Simulation summary

Crystal, Space group, System, measured, Theory, Remark, Result
GaHRaSi, "P6_3mc, hexagonal", -, -, r²SCAN, -, ρ 6.12 g/cm³; energy above the convex hull of competing phases 42 meV per atom; E_coh 3.23 eV per atom
AsClTe, "C2/m, monoclinic", -, -, r2SCAN+rVV10, -, cell volume per atom 26.8 Å^3/atom
La3Sb2Y, "P-4m2, tetragonal", -, -, r²SCAN, the magnetic order is undecided, highest magnetic moment on any atom 0.13 μ_B; volume magnetization μ_0M 0.02 T; abs((N_↑ − N_↓)/(N_↑ + N_↓)) at E_F 5 %; FM stabilisation energy against the most favourable competing order 1 meV per magnetic atom
TiTaRu2, R-3m, -, -, r²SCAN, -, enthalpy of formation -0.60 eV per atom
CuCdGaS3, Cm, -, -, r²SCAN, -, electronic contribution to the dielectric constant from r2SCAN 7.16
LiNO3·H2O, "P1, triclinic", wavelength: 532, -, "at 532 nm, r2SCAN carried to HSE06's gap by Miller's rule", -, "effective nonlinear coefficient d_eff at 532 nm in the optimum phase-matching direction 1.12 pm/V; squared phase-matched non-linear coefficient over refractive index cubed at 532 nm 0.367 pm²/V²; powder SHG coefficient at 532 nm 0.85 pm/V; max. d_SHG (all polarizations parallel, λ = 532 nm) 1.61 pm/V"
LiCl3·2H2O, "P2/m, monoclinic", -, -, r2SCAN+rVV10, -, magnetic moment 0.00 μ_B/atom
Zn2SnGeO6, R3, -, -, r²SCAN, -, ρ 6.54 g/cm³; energy above the convex hull of competing phases 61 meV per atom; E_coh 4.44 eV per atom
β-O8P2Pb3, "R-3m, rhombohedral", -, -, "HSE06, on the structure from r2SCAN+rVV10", -, electronic contribution to the relative permittivity at the HSE06 level 4.16
Au3Li, "P6_3/mmc, hexagonal", -, -, r²SCAN, -, magnetic moment 0.00 μ_B/atom
AlCdGaTe4, "I-4, tetragonal", -, -, r2SCAN+rVV10, -, enthalpy of formation -0.48 eV per atom
C3CaMgP, "R-3m, rhombohedral", -, -, r2SCAN+rVV10, -, enthalpy of formation -0.54 eV per atom
CsLuS2, "R-3m, rhombohedral", -, -, r2SCAN+rVV10, -, min ω_opt(Γ) 59 cm⁻¹; highest phonon frequency 297 cm⁻¹
rutile SnO2, P42/mnm, -, -, "a calculation of effective masses (r2SCAN on HSE06's structure, without spin-orbit coupling)", -, effective hole mass m_h* along the direction of largest mass 1.94 m_0; splitting between the top two valence bands at the VBM 0.78 eV; minimum energy separation to the next conduction band for states near the CBM 4.89 eV; minimum splitting between the top two valence bands near the VBM 0.64 eV; splitting between the spin-up and spin-down conduction band minima 0.00 eV; energy separation between the VBM and the opposite-spin valence band edge 0.00 eV
Al6TaW, "P4/mmm, tetragonal", "wavelength: 633, thickness: 10", -, "r2SCAN, from the optical spectrum", -, plasma frequency of the Drude term 3.51 eV
As2Se2Te, "R-3m, rhombohedral", -, -, vdW-DF-cx, -, magnetic moment 0.00 μ_B/atom
Zn(IO3)(NO3), P3, -, -, r2SCAN+rVV10, -, magnetic moment 0.00 μ_B/atom
PdSbZr, "Pnma, orthorhombic", -, -, r²SCAN, -, spin polarization P of the electric current (P < 0 for minority spin) 0.0 %; lowest intraband plasma frequency over all polarization directions 2.00 eV; maximum plasma frequency over all directions 2.87 eV; ρλ 28.4 10⁻¹⁶ Ω m²; best-axis ρλ product 21.6 10⁻¹⁶ Ω m²; product of bulk resistivity and mean free path along the least favourable axis 40.1 10⁻¹⁶ Ω m²
Br6Cu2Sn, "R-3, rhombohedral", -, -, optB86b-vdW, -, cell volume per atom 27.2 Å^3/atom
Hf2N3Zn, "R3m, rhombohedral", -, -, r²SCAN, -, theoretical E_gap 0.00 eV
ZrNCl, P4/nmm, -, ZrNCl (R-3m): volume = 17.29 Å³/atom (diffraction), r2SCAN+D4, -, cell volume per atom 17.2 Å^3/atom
O3SrTe, "Ama2, orthorhombic", -, O3SrTe (phase not stated): density = 4.82 g/cm³, r²SCAN, -, ρ 5.26 g/cm³; energy above the convex hull of competing phases 37 meV per atom; E_coh 4.59 eV per atom
KCuAu2S2, P21/m, -, -, GGA-PBEsol, without LO-TO splitting, highest-frequency Γ mode without LO–TO splitting 410 cm⁻¹
AgS2Sc, "R-3m, rhombohedral", element: Ag, -, "PBEsol, harmonic", -, "minimum PBEsol ω_opt at Γ (< 0 if imaginary) 45 cm⁻¹; highest Γ-point phonon frequency without LO-TO splitting (PBEsol) 289 cm⁻¹; min ω_ph(q) over cell-doubling q (PBEsol, < 0 if imaginary) -44 cm⁻¹; PBEsol frequency of the most unstable phonon mode (negative, or 0 if no mode is unstable) -44 cm⁻¹; ω_max (PBEsol phonons) 342 cm⁻¹"
Cl2IPZn3, "Pm, monoclinic", -, -, r2SCAN+rVV10, -, theoretical E_gap 2.22 eV
CIrTh, "P4_2/mmc, tetragonal", -, -, "phonons alone in r2SCAN, at 300 K", -, "electron λ_mfp (300 K, r2SCAN) 9.7 nm"
BaO2Zn, "P3_121, trigonal", carriers: electrons, -, "PBEsol, with the gap widened to HSE06's", -, ε_∞ (scissor-corrected to the HSE06 gap) 3.7; static permittivity ε_s (HSE06-corrected band gap) 15.6
H3LiMg, "Pna2_1, orthorhombic", -, -, "r2SCAN, for one domain at 0 K", -, magnitude of d_33 along [001] 4.3 pC/N
Ag2Nb3TeS6, Amm2, -, -, r²SCAN, -, "E_p,mid/E_p,max of the three principal plasma energies 1; imaginary part of the interband dielectric function averaged over 800–2500 nm 1.5; mean absorption cross section per unit volume of a small sphere in water at wavelengths from 700 to 1350 nm 1.6 μm² per μm³; mean absorption cross section per unit volume of a small sphere in water at wavelengths from 400 to 700 nm 9.0 μm² per μm³"
KNO3, "Pmmn, orthorhombic", -, "KNO3 (Pnma): refractive index = 1.335 (at 589 nm, lower of two listed indices); KNO3 (orthorhombic nitre, Pnma): size of the birefringence = 0.17 (at 589 nm)", "HSE06, on the structure from r2SCAN, of the electrons alone", -, n (HSE06) 1.509; Δn (HSE06) 0.211
InO3Sb, "R3m, rhombohedral", -, -, r²SCAN, -, magnetic moment 0.00 μ_B/atom
BrF3Sn2, "P2_13, cubic", -, -, r²SCAN, -, magnetic moment 0.00 μ_B/atom